Simulation summary

## B2 RhAl
DFT (PBEsol) results
formation enthalpy: -1.09 eV/atom
measured: formation enthalpy = -212.7 kJ/mol, or -1.102 eV/atom (powder, direct synthesis calorimetry)

## Hg4ZnS3Se2 (space group R3m, #160)
PET-OMAD-S (machine-learned potential) results
formation enthalpy: -0.29 eV/atom

## La2Lu2S4TeSe (space group C2, #5)
PET-OMAD-S (machine-learned potential) results
formation enthalpy: -1.79 eV/atom

## Ta3Ga4 (space group Immm, #71)
DFT (r2SCAN) results
formation enthalpy: -0.10 eV/atom

## Pd3In2S2 (space group R-3m, #166)
DFT (PBEsol) results
formation enthalpy: -0.51 eV/atom

## SrPd2SiP (space group I4mm)
MS1 results
formation enthalpy: -0.77 eV/atom

## Hf3NbN3 (space group R3m, #160)
hybrid DFT (HSE06) results
formation enthalpy: -1.33 eV/atom

## W2SiC (space group Imm2, #44)
PET-MAD-S 1.6 (machine-learned potential) results
formation enthalpy: 0.26 eV/atom

## Pb3TeSe8 (space group R-3m, #166)
DFT (LDA) results
remark: doubtful: it includes the strain energy of another functional's geometry
formation enthalpy: -0.04 eV/atom

## HfNi2Si2 (space group I4/mmm, #139)
SevenNet-0 (machine-learned potential) results
formation enthalpy: -0.78 eV/atom

## MnCrB2 (space group Amm2, #38)
PET-OMat-S (machine-learned potential) results
formation enthalpy: -0.50 eV/atom

## B11 TiAu
PET-OMat-S (machine-learned potential) results
formation enthalpy: -0.45 eV/atom

## Li3Sc3Ag3Al2Ga (space group Imm2, #44)
r²SCAN-L results
formation enthalpy: -0.32 eV/atom

## ordered Sc0.875Ga0.125N (space group P4/mmm, #123)
DFT (LDA) results
remark: doubtful: it includes the strain energy of another functional's geometry
formation enthalpy: -2.05 eV/atom

## ZrCu2Ga (space group P4/mmm, #123)
hybrid DFT (HSE06) results
remark: doubtful: it includes the strain energy of another functional's geometry
formation enthalpy: -0.17 eV/atom

## PbSn2ZnSeS3 (space group Cm)
r²SCAN+rVV10+SOC results
formation enthalpy: -0.60 eV/atom

## Nb2VB4 (space group Immm, #71)
SOGGA results
formation enthalpy: -0.83 eV/atom

## Mg6In2N (space group Fm-3m, #225)
DFT (LDA) results
formation enthalpy: -0.35 eV/atom

## FeIr2Cd3 (space group P4/mmm, #123)
DFT (LDA) results
remark: not the ground state
formation enthalpy: 0.36 eV/atom

## BaZrP2 (space group R-3m, #166)
GAM results
formation enthalpy: -0.61 eV/atom

## Na2Al2Po3Te (space group Fmm2, #42)
DFT (r2SCAN) results
formation enthalpy: -0.66 eV/atom

## Ba4InGa5Si2 (space group Imm2, #44)
DFT (r2SCAN) results
formation enthalpy: -0.54 eV/atom

## BaSrCu2Si2 (space group P-3m1)
DFT (PBEsol) results
formation enthalpy: -0.32 eV/atom

## Ba2AlTaO6 (space group Fm-3m, #225)
r²SCAN+D3(BJ) results
formation enthalpy: -3.35 eV/atom

## Ti2NiAu (space group P4mm, #99)
r²SCAN-L results
remark: doubtful: it includes the strain energy of another functional's geometry
formation enthalpy: -0.34 eV/atom

## Ir4Pd2In5Ga (space group I4/mmm, #139)
AM05 results
remark: doubtful: it includes the strain energy of another functional's geometry
formation enthalpy: -0.26 eV/atom

## ordered Ga0.5Al0.5P (space group R3m, #160)
rSCAN results
formation enthalpy: -0.64 eV/atom

## Ca2CdNSb (space group P4/mmm)
hybrid DFT (HSE06) results
formation enthalpy: -0.74 eV/atom

## Mg4SnZnO6 (space group C2/m, #12)
hybrid DFT (HSE06) results
formation enthalpy: -2.07 eV/atom

## Nb6ReAl (space group Pm-3, #200)
DFT (r2SCAN) results
formation enthalpy: -0.25 eV/atom

## NaBaAs (space group P4/nmm, #129)
PET-OMat-S (machine-learned potential) results
formation enthalpy: -0.84 eV/atom

## CsNO2 (space group Amm2, #38)
DFT (PBEsol) results
formation enthalpy: -1.02 eV/atom
measured: CsNO2 (Pm-3m): formation enthalpy = -369.45 kJ/mol (298.15 K)